Q: What does PBEsol give for Co6 Mo1 Zr1 [Pmm2, orthorhombic]?
A: The net magnetization is 0.46 μB per atom.

Task: estimate the PBEsol result for Hf4CrCN4 [R3m].
Answer: net magnetization 0.21 μB per atom

Q: What does LDA give for Mg4Ir10CoNiB4 [P4/m]?
A: The net magnetization is 0.11 μB per atom.

Task: estimate the r2SCAN result for T′-Pr2CuO4.
Answer: net magnetization 0.54 μB per atom

Task: estimate the r2SCAN result for Fe1 O3 Tl1 [R-3c, rhombohedral].
Answer: net magnetization 1.00 μB per atom

Q: What does revPBE give for N1 Ni3 V1 [Pm-3m, cubic]?
A: The net magnetization is 0.55 μB per atom.

Q: What does PBEsol give for Al1 Co7 Mo3 Nb2 [R3m, rhombohedral]?
A: The net magnetization is 0.03 μB per atom.

Q: What does MS2 give for cubic perovskite CaFeO3 (remark: doubtful: the k-mesh, or the interpolation on it, may be too coarse)?
A: The net magnetization is 0.69 μB per atom.

Task: estimate the PBE result for O1 V1 [I4/mmm, tetragonal] (+1.8% shear strain between [110] and [001]).
Answer: net magnetization 0.00 μB per atom

Q: What does WC give for Pt1 Se2 Te2 Ti1 [P-3m1, trigonal] (at 4 GPa)?
A: The net magnetization is 0.04 μB per atom.

Q: What does PBE give for AgCo7O8 [R-3m] (+1.5% uniaxial strain along [0001])?
A: The net magnetization is 0.03 μB per atom.

Task: estimate the LDA result for Bi1 Se4 V1 [P-6m2, hexagonal] (remark: doubtful: the cell isn't fully relaxed).
Answer: net magnetization 0.00 μB per atom

Q: What does r2SCAN give for Mn1 Pd1 Pt2 [P4mm, tetragonal] (on the lattice of MnPdCo2)?
A: The net magnetization is 1.01 μB per atom.

Q: What does PBE give for CaCu5-type LaNi5 [P6/mmm, hexagonal]?
A: The net magnetization is 0.22 μB per atom.

Task: estimate the PBE result for Cu1 Ni2 [I4/mmm, tetragonal].
Answer: net magnetization 0.30 μB per atom

Task: estimate the r2SCAN result for Cl3 Cs1 Ni1 [P63/mmc, hexagonal] (+2.4% uniaxial strain along [0001]).
Answer: net magnetization 0.40 μB per atom

Task: estimate the PBE+U result for K1 O8 V1 W2 [Imma, orthorhombic].
Answer: net magnetization 0.00 μB per atom

Q: What does WC give for antiperovskite Co3ZnC?
A: The net magnetization is 0.20 μB per atom.

Q: What does r2SCAN give for trirutile Fe2TeO6?
A: The net magnetization is 0.00 μB per atom.

Q: What does PBEsol give for Bi1 Fe1 Te2 Zr2 [P-4m2, tetragonal] (+3% biaxial strain in the (001) plane)?
A: The net magnetization is 0.35 μB per atom.

Task: estimate the PBE result for Co3 Mn9 P7 Sc2 [Pm, monoclinic].
Answer: net magnetization 0.21 μB per atom

Q: What does PBE give for Co10 Cu1 Ni1 [P3m1, trigonal] (+0.8% biaxial strain in the (0001) plane) (remark: doubtful)?
A: The net magnetization is 1.45 μB per atom.

Q: What does PBE give for beta-FeB [Pnma, orthorhombic] (spins alternating (010) planes)?
A: The net magnetization is 0.00 μB per atom.
Experiment gives FeB (FeB type, Pnma) a saturation moment per atom of 0.56 μB (bulk magnetic measurements).

Q: What does revPBE give for Ga1 Mn3 Zn2 [P4/mmm, tetragonal]?
A: The net magnetization is 1.42 μB per atom.

Task: estimate the PBEsol result for Ag2 Al1 Co1 [P3m1, trigonal] (+1.5% uniaxial strain along [11-20], other dimensions held) (remark: doubtful).
Answer: net magnetization 0.27 μB per atom

Task: estimate the PBEsol result for Fe3 In1 O6 [R3, rhombohedral] (+1.5% biaxial strain in the (0001) plane).
Answer: net magnetization 0.50 μB per atom

Q: What does r2SCAN give for Mn2 Pb1 Se1 Te2 [Imm2, orthorhombic] (on the lattice of PbMg2SeTe2)?
A: The net magnetization is 1.67 μB per atom.

Q: What does PBEsol give for Al1 Co2 Cu2 [Imm2, orthorhombic]?
A: The net magnetization is 0.54 μB per atom.

Task: estimate the PBE result for NiPt [P-6m2].
Answer: net magnetization 0.52 μB per atom
Measurements on Ni0.5Pt0.5 (alloy, Fm-3m) find a saturation moment per atom of 0.22 μB (average moment per atom).

Task: estimate the r2SCAN result for Co1 Rh1 [P-6m2, hexagonal].
Answer: net magnetization 1.37 μB per atom

Q: What does r2SCAN give for Hf1 Ni2 O6 Ti1 [R3, rhombohedral] (-1.6% biaxial strain in the (0001) plane)?
A: The net magnetization is 0.40 μB per atom.

Q: What does PBEsol give for La2 S6 Ti1 V1 [Fm-3m, cubic]?
A: The net magnetization is 0.13 μB per atom.